DFT results

- HfSiC2 (P3m1): AM05 (remark: doubtful: it includes the strain energy of another functional's geometry) formation energy from the elements -0.06 eV/atom
- InNbO2S2 (P21): PBEsol electron effective mass 0.83 m₀
- rhombohedral KNbO3 (R3m), -1% uniaxial strain along [11-20]: HSE06@PBE calculated bandgap energy 3.80 eV
- LuAu2 (I4/mmm): LDA electronic DOS in a window of about ±0.2 eV centered on the Fermi energy 0.328 states/eV per atom
- B2 MnZn, under biaxial strain of +0.8% in the (001) plane: RPBE V/N 14.5 Å³ per atom [measured: unstrained MnZn (Pm-3m): volume 14.47 Å³/atom (diffraction)]
- 2H-tungsten diselenide (P63/mmc), under biaxial strain of -3.6% in the (0001) plane: PBE+D3(BJ) softest optical mode frequency at q = 0 (negative if unstable) 28.32 cm⁻¹
- ordered KGaS0.25Se1.75 (P3m1): r2SCAN+D3(BJ) formation energy from the elements -0.16 eV/atom
- LaYAl2O6 (I-42m), -3.6% [100] uniaxial strain, lateral dimensions fixed: HSE06@PBE calculated bandgap energy 5.28 eV